First-principles data

- CdBeSe2 (I-42d): strained cells' levels (r2SCAN, without spin-orbit coupling) electron deformation potential 4.9 eV
- double perovskite NbAlSr₂O₆: Boltzmann equation in the hybrid HSE06 HSE06 BTE fraction of phonon thermal conductivity arising from intermode tunneling at 300 K 8.10 %, ratio of κL along the most conductive direction to that along the least conductive at 300 K (Boltzmann transport, HSE06) 1.00, lattice thermal conductivity along the least conductive direction at 300 K (BTE, HSE06) 8.68 W m⁻¹ K⁻¹, mean frequency-normalised phonon linewidth at 300 K from HSE06 Boltzmann transport 2.18 %, average lattice thermal conductivity at 300 K (HSE06) 8.68 W m⁻¹ K⁻¹
- hexagonal SrNaAs (P6̄2m): r2SCAN+rVV10 atomic volume 26.7 Å³ per atom [experimental value: volume 27.04 Å³/atom (diffraction)]
- Ta3Ru4Cu (Im-3m), (100) surface: r2SCAN surface energy per unit area 2.89 J m-2